Calculated properties

orthorhombic nickel monosilicide (001) surface (space group Pnma), 5.5 Å film by LDA => calculated band gap 0.0 eV [experiment: bulk NiSi (Pnma): band gap 0 eV (a metal, no gap)]
CoPtGeSi (100) surface (space group P2₁), 4.8 Å film by LDA => calculated band gap 0.0 eV
wurtzite Si₀.₅Ge₀.₅ (101̄0) surface (space group P6₃mc), 6.8 Å film, hydrogen-capped by PBE0@PBE => calculated band gap 2.3 eV [experiment: Si0.5Ge0.5 (alloy, amorphous): optical gap 1.45 eV (film, hydrogenated a-Si,Ge:H, about 50 at.% Ge, glow discharge, Tauc plot)]
Ga2AlN3 (space group Imm2), (010) surface, 14.3 Å film by r²SCAN => calculated band gap 2.5 eV [experiment: Ga2AlN3 (alloy, P63mc): band gap 4.09 eV (film, photoluminescence peak)]